CoAgTe4 [P2/m] was studied in BLYP, where its mean atomic volume equals 29.7 Å3/atom.
InAlN2 [P-4m2] (at 3 GPa) was studied in PET-MAD-S 1.6 (machine-learned potential), where its mean atomic volume equals 12.6 Å3/atom.
Within MACE-MPA-0 (machine-learned potential), ordered Mg0.75Hg0.25O [C2/m] is found to have a mean atomic volume of 11.0 Å3/atom.
Nb4TiMo [P-3m1] was studied in SG4, where its mean atomic volume equals 16.9 Å3/atom.
Within CHGNet 0.3.0 (machine-learned potential), manganese monogermanide [P213] (at a pressure of 5 GPa) is found to have a mean atomic volume of 12.7 Å3/atom.
In2B5P3As4 [R3m] was studied in LDA, where its mean atomic volume equals 15.6 Å3/atom.
Within LDA, BiSBr [P21/m] is found to have a mean atomic volume of 28.3 Å3/atom. Experiment gives BiSBr (Pnma) a volume of 26.00 Å³/atom (diffraction).
Nb3Te4 [P63/m] was studied in PET-MAD-S 1.6 (machine-learned potential), where its mean atomic volume equals 26.5 Å3/atom. In the lab, it shows a volume of 25.69 Å³/atom (diffraction).
Within r2SCAN, ScO2 [P-1] (+3% uniaxial strain along [001]) is found to have a mean atomic volume of 11.1 Å3/atom.
Ti2VMoC4 [P2/m] was studied in r2SCAN, where its mean atomic volume equals 9.8 Å3/atom.
Within r2SCAN, CsInBr2 [R-3m] (under biaxial strain of +2.25% in the (0001) plane) is found to have a mean atomic volume of 42.7 Å3/atom.
MgIn2SnAs4 [I-42m] (under biaxial strain of +1.5% in the (001) plane) was studied in r2SCAN, where its mean atomic volume equals 28.4 Å3/atom.
La2Co4ZnGe3 [P-4m2] was studied in HSE06, where its mean atomic volume equals 16.5 Å3/atom.
Ruddlesden–Popper Sr3Ti2O7 [I4/mmm] (-1.6% biaxial strain in the (001) plane) was studied in LDA, where its mean atomic volume equals 12.2 Å3/atom. Experimentally, unstrained Sr3Ti2O7 (I4/mmm) has a volume of 12.92 Å³/atom (diffraction).
dicopper tin trisulfide [Imm2] (at a pressure of 12 GPa) was studied in PET-OMAD-S (machine-learned potential), where its mean atomic volume equals 17.3 Å3/atom. Experiment gives Cu2SnS3 (Cc) at ambient pressure a volume of 20.11 Å³/atom (diffraction).
Within MACE-MPA-0 (machine-learned potential), Ag10PtAu [Fmmm] is found to have a mean atomic volume of 17.7 Å3/atom.
Within PET-MAD-S 1.6 (machine-learned potential), Sc2ZnCdSn2 [Amm2] is found to have a mean atomic volume of 20.8 Å3/atom.
stannite copper cadmium tin sulphide was studied in r2SCAN, where its mean atomic volume equals 21.2 Å3/atom.
Cu2MgSnS2Se2 [C2] was studied in PBEsol, where its mean atomic volume equals 21.8 Å3/atom.
Within r2SCAN, SrHfP2O8 [P-3] is found to have a mean atomic volume of 13.8 Å3/atom.
Within r2SCAN, RbLi2InBr6 [R-3] is found to have a mean atomic volume of 33.1 Å3/atom.
CaCu2Ga3 [P6/mmm] was studied in PBEsol, where its mean atomic volume equals 16.3 Å3/atom.
Within PBEsol, B11 TiCu is found to have a mean atomic volume of 13.8 Å3/atom. Experimentally, it has a volume of 14.22 Å³/atom (diffraction).
Within PBEsol, Mo2PtCu [Pmm2] is found to have a mean atomic volume of 14.2 Å3/atom.